Q: What does DFT-PBEsol give for In2PAs (P3m1)?
A: The unit-cell edge length a is 4.221 angstrom, the lattice constant c is 6.938 angstrom, the density is 5.204 g/cc, the nearest-neighbor distance averaged over all atoms is 2.572 angstrom and the minimum nearest-neighbour distance is 2.555 angstrom.

Task: estimate the DFT-PBE result for a (112̄0)-oriented surface of Ir-Co compound IrCo (R3̄m) (thickness t = 9.2 Å).
Answer: total magnetic moment per atom 0.87 Bohr magnetons per atom

Task: estimate the DFT-PBE result for the cadmium mercury sulfide CdHgS₂ (Pmn2₁).
Answer: calculated bandgap 0.19 eV

Task: estimate the MACE-MPA-0 (machine-learned potential) result for the barium lanthanum iron oxide BaLaFe₂O₆ (Fm3̄m).
Answer: VRH shear modulus G 85.17 GPa, polycrystalline Young's modulus (Hill) 218.8 GPa, polycrystalline Poisson's ratio ν (Hill average) 0.285, longitudinal acoustic velocity (polycrystalline average) 6.650 km s⁻¹, transverse acoustic velocity vT in polycrystalline form 3.649 km s⁻¹ and Debye temperature ΘD from the average sound velocity 521.0 K

Q: What does DFT-PBEsol give for the (101) surface of Nb4CoSi (P4/mcc) (5.8 Å film)?
A: The nearest-neighbor distance averaged over all atoms is 2.499 angstrom, the film thickness t from the outermost nuclear positions is 4.234 angstrom and the minimum nearest-neighbour distance is 2.372 angstrom.

Task: estimate the LAK result for LaB6 (Pm-3m).
Answer: DOS within ~0.4 eV of EF 0.125 states/eV per atom

Q: What does DFT-PBEsol give for a neutral V_Al center (4-fold site) in θ-Al₂O₃ (C2/m) (supercell size: 30 atoms, chemical potential limit: O-rich)?
A: The formation enthalpy is 4.61 eV.

Q: What does r2SCAN+D3(BJ) give for Sb4SeTe5 (C2/m)?
A: The E_form is -0.16 eV per atom.

In experiments on CdS (P63mc), the electron affinity is 4.5 eV (n-type).
Q: What does DFT-PBEsol give for hexagonal CdS (112̄0) (thickness t = 10.3 Å)?
A: The CBM depth below vacuum is 4.33 eV.

In the lab, ZnSe (F-43m) shows a surface energy of 0.6 J/m² ((110) face, fracture energy, fracture experiments).
Q: What does PBE+U give for wurtzite ZnSe (101̄0) (P6₃mc) (thickness t = 10.3 Å) (remark: doubtful: it includes the strain energy of another functional's geometry)?
A: The specific surface energy is 0.31 J/m2.

Q: What does HSE06@PBE give for a 2D form of lead bromide PbBr₂ (R3̄m) (N = 3 layers)?
A: The ionization energy is 7.48 eV.

Experimentally, Co (cubic close-packed (fcc), nanocrystalline, Fm-3m) has an ordered moment of 1.8 μB (film, 21.6 nm, for Co, 300 K, SQUID magnetometry).
Q: What does DFT-r2SCAN give for Co (Fm-3m)?
A: The DOS within ~0.2 eV of EF is 0.661 states/eV per atom, the Fermi-surface average of vF is 5.415 10⁵ m/s, the degree of spin polarisation around EF is -60.87 % and the largest atomic spin magnetic moment is 1.960 μB.